TaYBa2O6 (C2/m) was studied in DFT-r2SCAN, where its V/N equals 15.1 A^3/atom.
Within DFT-HSE06, Ag2GdSi2 (I4/mmm) is found to have a V/N of 18.7 A^3/atom.
Mg2CdS2Se (R3m) (at 2 GPa) was studied in PET-OMat-S+D3(BJ) (machine-learned potential), where its V/N equals 23.5 A^3/atom.
Measurements on Bi2Te3 (R-3m) at ambient pressure find a volume of 33.87 Å³/atom (diffraction). rhombohedral Bi2Te3 (R-3m) (at 4.5 GPa) was studied in r²SCAN+D3(BJ), where its V/N equals 31.5 A^3/atom.
GaCuNiLa (R3m) (+3% uniaxial strain along [1-100]) was studied in DFT-r2SCAN, where its V/N equals 19.1 A^3/atom.
AlLiCs2Cl6 (Fm-3m) (at 1 GPa) was studied in SCAN+rVV10, where its V/N equals 24.1 A^3/atom.
PdTi5 (Cmmm) was studied in MACE-MPA-0 (machine-learned potential), where its V/N equals 16.5 A^3/atom.
Within DFT-PBEsol, Si5C3 (R3m) (-1% uniaxial strain along [0001]) is found to have a V/N of 12.2 A^3/atom.